formula, symmetry, case, method, remark, result, experiment
O3 Sr1 Zr1, #15, "(001) surface plane, 11.1 Å thin film", HSE, -, "calculated direct gap Eg,dir 4.761 eV", -
Rb2PdF3Br, Amm2, "(110) surface, 5.4 Å film", HSE, "doubtful: the cells may differ in a second way, such as a distortion that only some of them made, so their differences needn't come from the stated change", "calculated direct gap Eg,dir 3.370 eV", -
I5 Li2 Rb3, #71, "(010) surface plane, 9.1 Å thin film", HISS, -, "calculated direct gap Eg,dir 4.483 eV", -
monoclinic Y2O3, #12, -, HSE, -, "calculated direct gap Eg,dir 5.841 eV", Y2O3 (Ia-3): band gap = 5.6 eV (approximate value)
Bi2SSe2, Pnma, "(001) surface, 17.3 Å film", HSE, -, "calculated direct gap Eg,dir 1.782 eV", -
O2 Sr1 Zn1, #166, -, EV93, -, "calculated direct gap Eg,dir 3.389 eV", "O2 Sr1 Zn1 (Pnma): band gap = 3.95 eV (nanostructure, optical absorption edge)"
N3 W1 Y1, #15, "(001) surface plane, 11.6 Å thin film", r²SCAN, -, "calculated direct gap Eg,dir 1.951 eV", -
Hf1 Se1 Te1, #11, "sheet, 1L", MS-PBEl, doubtful: the gap is so narrow that the bands may be crossed or inverted, "calculated direct gap Eg,dir 0.249 eV", -
YbBr2, Pbca, -, HSE, doubtful, "calculated direct gap Eg,dir 3.152 eV", -
Br4 Cl2 Cs2 Po1, #139, "(101) surface plane, 12.5 Å thin film", HISS+SOC, -, "calculated direct gap Eg,dir 2.998 eV", -
Ba1 O6 V2, #12, "(010) surface plane, 5.6 Å thin film", r²SCAN, -, "calculated direct gap Eg,dir 3.493 eV", -
Cl1 F2 K1, #166, -, HSEsol, -, "calculated direct gap Eg,dir 5.321 eV", -
Cd4 S5 Zn1, #44, "(010) surface plane, 10.2 Å thin film", HSEsol, -, "calculated direct gap Eg,dir 2.564 eV", -
Br1 Cs2 I3 Sn1, #71, -, HSE, -, "calculated direct gap Eg,dir 1.505 eV", -
O3 Pd1 Ra2, #71, "(001) surface plane, 20.2 Å thin film", HSE12s, -, "calculated direct gap Eg,dir 2.430 eV", -
Ge1 N2 O1 Ti1, #9, -, HSE, -, "calculated direct gap Eg,dir 4.072 eV", -
Ga1 N6 Sc3 Y2, #12, "(100) surface plane, 20.6 Å thin film", vdW-DF2, -, "calculated direct gap Eg,dir 0.422 eV", -
N2 Sc1 Y1, #12, "(010) surface plane, 14.9 Å thin film", HSE03, -, "calculated direct gap Eg,dir 1.074 eV", -
MgCd2ZnS4, R3m, "(11-20) surface, 8.0 Å film", HISS, -, "calculated direct gap Eg,dir 3.626 eV", -
CaCu2GeS4, I-42m, "(100) surface, 8.7 Å film", HSE, -, "calculated direct gap Eg,dir 2.231 eV", -
Sc2GeTe4, P-1, "(001) surface, 19.2 Å film", HSE, -, "calculated direct gap Eg,dir 0.954 eV", -
Bi2 Co2 Sc1 Ta1, #31, -, HISS+SOC, -, "calculated direct gap Eg,dir 1.031 eV", -
CsPdO6I, P312, -, HSE12+SOC, -, "calculated direct gap Eg,dir 3.848 eV", -
H1 Rh1 S2, #31, -, GW (G0W0@r2SCAN), -, "calculated direct gap Eg,dir 1.278 eV", -
Br2 Cs1 F2 Rb1, #107, "(100) surface plane, 4.2 Å thin film", HSE, -, "calculated direct gap Eg,dir 3.858 eV", -
Al1 In1 P1 Sb1, #9, -, HISS+SOC, -, "calculated direct gap Eg,dir 1.908 eV", -
Al1 Bi1 O3, -, "(100) film, thickness: approx. 8 Å, indexing: ordered cell", HSEsol, -, "calculated direct gap Eg,dir 3.585 eV", -
Ag1 F2 Na1, #12, "(100) surface plane, 10.9 Å thin film", HSE, -, "calculated direct gap Eg,dir 3.989 eV", -
Br1 Cu1 I1 Na1, #156, "(11-20) surface plane, 4.3 Å thin film", HISS, -, "calculated direct gap Eg,dir 4.287 eV", -
HgTeSe2, C2/m, "sheet, 3 layers", HSE06+D3, -, "calculated direct gap Eg,dir 1.268 eV", -
Al1 Co1 Li1 Ta1, #216, -, HISS, -, "calculated direct gap Eg,dir 2.096 eV; hole effective mass (harmonic mean over directions) 0.427 m_e", -
Mg2SeTe, R-3m, "(11-20) surface, 10.0 Å film", PBEsol+D4, -, "calculated direct gap Eg,dir 0.418 eV", -